GGA-PBEsol gives La2HfN (Immm) a bulk modulus of 48 GPa. PET-OMat-S (machine-learned potential) predicts that NaAg3Li2Sb2 (P3m1) has an energy of formation of -0.3 eV per atom. r2SCAN+D3(BJ) predicts that MgBi<sub>2</sub>Te<sub>4</sub> (No. 166) has a volume of 32 Å³ per atom. GGA-PBEsol gives ordered Sc<sub>0.25</sub>In<sub>0.25</sub>Al<sub>0.5</sub>N (No. 166) a bulk modulus of 224 GPa. SevenNet-0 (machine-learned potential) predicts that Ba2RuInO6 (Fm-3m) (+1.5% biaxial strain in the (111) plane) (remark: not the ground state) has a volume of 15 Å³ per atom. In the lab, unstrained Ba2RuInO6 (P-3m1) shows a volume of 14.34 Å³/atom (diffraction). r2SCAN+D3(BJ) gives CaAgSb (No. 216) a calculated band gap of 0.3 eV. r²SCAN predicts that ordered BaS<sub>0.5</sub>Se<sub>0.5</sub> (No. 166) (remark: without LO-TO splitting) has a top optical phonon of 190 cm⁻¹. GGA-PBEsol predicts that Ga<sub>3</sub>NPAs (No. 156) (at 5 GPa) (remark: doubtful) has a resistivity from phonons at 300 K (in the basal plane) of 62.90 μΩ cm, a resistivity from phonons at 300 K (along c) of 127.1 μΩ cm, an electron-phonon coupling constant λ of 0.188 and an electrons' mean free path at 300 K of 13.07 nm. PET-OMat-S (machine-learned potential) predicts that Ca4Au4Sb3As (Imm2) has a lowest optical phonon at the zone centre (negative if imaginary) of -43.35 cm⁻¹. MACE-MPA-0 (machine-learned potential) gives RuAl2 (I4/mmm) a volume of 14 Å³ per atom. CAM-B3LYP predicts that Bi<sub>3</sub>O<sub>4</sub>I (No. 123) has a calculated smallest direct gap of 5.269 eV. PET-OMAD-S (machine-learned potential) gives Sr2Zn4GaSnGe2 (Amm2) (remark: without LO-TO splitting) a top optical phonon of 234 cm⁻¹. r²SCAN predicts that hexagonal close-packed magnesium (uniaxial [11-20] strain of -3.6%, laterally clamped) has a resistivity at 300 K of 4 μΩ cm. When unstrained Mg (P63/mmc) is measured, the resistivity is 4.47 μΩ cm (pure). r²SCAN gives Pd<sub>5</sub>Sn (No. 12) ((010) in-plane biaxial strain of +3%, no out-of-plane cell relaxation) a mean distance to the nearest neighbour of 2.831 Å, a shortest distance from Pd to its first shell of neighbours of 2.824 Å and a longest distance from Pd to its first shell of neighbours of 2.905 Å. r²SCAN gives TiNbGe<sub>4</sub> (No. 22) a density of states within about 0.2 eV of the Fermi level of 0.333 states/eV per atom, a Drude plasma energy (mean over directions) of 4.383 eV and a resistivity times mean free path, ρλ (mean over directions) of 17.23 10⁻¹⁶ Ω m². r²SCAN gives post-perovskite magnesium metasilicate (+2% [010] uniaxial strain) a volume of 8 Å³ per atom. In experiments on unstrained MgSiO3 (Pbca), the volume is 10.39 Å³/atom (diffraction). GGA-PBEsol gives ordered Cs<sub>0.5</sub>RbNa<sub>1.5</sub>Sb (No. 166) (remark: doubtful) a hole mass (harmonic mean over directions) of 0.972 m_e. GGA-PBEsol gives W<sub>5</sub>Ru<sub>3</sub> (No. 123) a density of states within about 0.2 eV of the Fermi level of 1.377 states/eV per atom. r²SCAN gives Ba<sub>4</sub>Ag<sub>3</sub>AuSb<sub>4</sub> (No. 5) a volume of 32 Å³ per atom. MS1 gives Ti3ZnN (Pm-3m) a density of states within about 0.2 eV of the Fermi level of 0.654 states/eV per atom. optPBE-vdW gives HfNb<sub>2</sub>CN<sub>2</sub> (No. 107) a volume of 11 Å³ per atom. r²SCAN predicts that 2H-silver aluminate (remark: without LO-TO splitting) has a top optical phonon of 807 cm⁻¹. In experiments on AgAlO2 (3-layer polytype, R-3m), the highest zone-centre phonon is 711 cm⁻¹ (powder, Raman). GGA-PBEsol gives MoNi<sub>2</sub>Ga (No. 123) a lowest optical phonon at the zone centre (negative if imaginary) of 143.4 cm⁻¹, a resistivity from phonons at 300 K (in the basal plane) of 16.39 μΩ cm, a resistivity from phonons at 300 K (along c) of 20.14 μΩ cm, an electron-phonon coupling constant λ of 0.499 and an electrons' mean free path at 300 K of 5.272 nm. PBEsol0 predicts that LiTlZrF<sub>6</sub> (No. 149) ((0001) biaxial strain, ε = +3%) has a calculated smallest direct gap of 7.739 eV.